compound	space group	system	method	result	experimental value
trigonal Rb₂TeO₃ (rubidium tellurite)	P321	-0.75% (0001) biaxial strain	DFT-HSE06	theoretical minimum vertical band gap 4.968 eV; E_strain 0.451 meV/atom; average in-plane stress (σ_xx + σ_yy)/2 (tensile > 0) -0.398 GPa	-
rhombohedral CdGaSbSe	R3m	-	DFT-HSE06	theoretical minimum vertical band gap 0.869 eV; directional harmonic mean hole mass ⟨1/m_h*⟩⁻¹ 0.120 mₑ	-
antifluorite Rb2S	Fm-3m	-	DFT-HSE06	theoretical minimum vertical band gap 3.247 eV	-
trigonal InAlPAs	P3m1	sheared by +3% between the [11̄00] and [0001] axes	PBE0	theoretical minimum vertical band gap 2.344 eV	-
rhombohedral SnGe₂Si₅	R3m	-	DFT-HSE06	theoretical minimum vertical band gap 0.899 eV	-
Ga5P4Sb	Cm	-	DFT-HSE06	theoretical minimum vertical band gap 1.550 eV	-
tetragonal Zr₂Pt₂GaSb	I4̄2d	[110] axis strained by +2.4%, remaining dimensions unchanged	DFT-r2SCAN	theoretical minimum vertical band gap 1.076 eV	-
Sn3PtS4Se2Te2	P1	-	HSE06+D3(BJ)	theoretical minimum vertical band gap 1.426 eV	-
Ga2Al3N5	R3m	-3.6% biaxial strain in the (0001) plane, other dimensions held	DFT-HSE06	theoretical minimum vertical band gap 4.581 eV	Al0.6Ga0.4N (alloy, wurtzite, P63mc): band gap = 4.72 eV (film, 295 K, optical transmission)
orthorhombic SrN₆	Fddd	-	MN12-SX	theoretical minimum vertical band gap 4.973 eV	-
rhombohedral potassium niobate	-	+2.4% biaxial (112̄0) strain at constant perpendicular cell length	DD-PBE0	theoretical minimum vertical band gap 5.190 eV	-
pyrite-type GeN₂	-	at 5 gigapascals	DFT-HSE06	theoretical minimum vertical band gap 4.616 eV	-
monoclinic BaAl₂O₄ (barium aluminate)	C2	under uniaxial strain of -3.6% in the [001] direction	DFT-HSE06	theoretical minimum vertical band gap 6.123 eV	unstrained BaAl2O4 (P63): band gap = 5.8 eV (approximate)
monoclinic PbCl₄ (lead tetrachloride)	C2/c	at 3 gigapascals	r2SCAN+D3(BJ)	theoretical minimum vertical band gap 1.756 eV	-
hexagonal RbYS₂	P6₃/mmc	+2.25% biaxial (101̄0) strain at constant perpendicular cell length	r2SCAN-L	theoretical minimum vertical band gap 3.225 eV	-
trigonal RbLiSnCl₆	P312	-0.8% (0001) biaxial strain	DD-r2SCANH	theoretical minimum vertical band gap 6.748 eV	-
monoclinic Ag₂PbCl₄	C2/m	-	DFT-HSE06	theoretical minimum vertical band gap 4.060 eV	-
Na4H2O2BrCl	Pm	-2% uniaxial strain along [010]	DFT-HSE06	theoretical minimum vertical band gap 4.761 eV; E_strain 1.227 meV/atom; applied uniaxial stress (σ > 0 for tension) -1.229 GPa	-
chalcostibite copper antimony disulfide	-	under uniaxial strain of +3.6% in the [100] direction	MS-PBEl	theoretical minimum vertical band gap 0.908 eV	unstrained CuSbS2 (Pnma): smallest direct gap = 1.6 eV (300 K, optical absorption)
CaBiO2I	I4mm	-	DSH	theoretical minimum vertical band gap 3.689 eV; median optical transition energy 7.503 eV	-
1T-hafnium diselenide	P3̄m1	-	r2SCAN0	theoretical minimum vertical band gap 3.159 eV	smallest direct gap = 2.02 eV (1T, reflectivity)
cubic Mg₃CdS₄	P4̄3m	[001] axis strained by -2.25%, remaining dimensions unchanged	HSEsol	theoretical minimum vertical band gap 3.782 eV; E_strain 3.043 meV/atom; applied uniaxial stress (σ > 0 for tension) -1.756 GPa	-
InGa4P3Sb2	R3m	+3% biaxial strain in the (0001) plane, other dimensions held	r2SCAN50	theoretical minimum vertical band gap 2.133 eV; E_strain 24.70 meV/atom; average in-plane stress (σ_xx + σ_yy)/2 (tensile > 0) 5.111 GPa	-
cubic Ba₂ZrGeO₆	Fm3̄m	lattice fixed to that of Ba₂ZrSnO₆	revPBE0	theoretical minimum vertical band gap 5.400 eV	-
orthorhombic ZrO₂ (zirconia)	Pca2₁	+1% (010) biaxial strain	GLLB-SC	theoretical minimum vertical band gap 7.096 eV	unstrained ZrO2 (monoclinic, P21/c): smallest direct gap = 5.3 eV (electron energy loss spectroscopy)
trigonal MgCd₄ZnSe₆	P3m1	-	DFT-HSE06	theoretical minimum vertical band gap 1.812 eV	-
orthorhombic InAl₂PAs₂	Imm2	at 2 gigapascals	DFT-HSE06	theoretical minimum vertical band gap 2.539 eV	-
cubic BaSnF₆ (barium hexafluorostannate)	Fm3̄m	+0.8% (001) biaxial strain	DFT-HSE06	theoretical minimum vertical band gap 8.095 eV; E_strain 1.033 meV/atom; average in-plane stress (σ_xx + σ_yy)/2 (tensile > 0) 0.847 GPa	-
trigonal KPdO₆Br	P312	-	DFT-HSE06	theoretical minimum vertical band gap 3.245 eV	-
orthorhombic KGa₂F₇	Cmmm	lattice fixed to that of KSc₂F₇	DFT-PBEsol	theoretical minimum vertical band gap 2.946 eV	-
monoclinic Na₂SnO₃ (sodium stannate)	C2/c	-	DD-RSH-CAM	theoretical minimum vertical band gap 5.922 eV	-
tetragonal Al₂Se₂Te	I4₁md	at 8 gigapascals	DD-r2SCANH	theoretical minimum vertical band gap 3.178 eV	-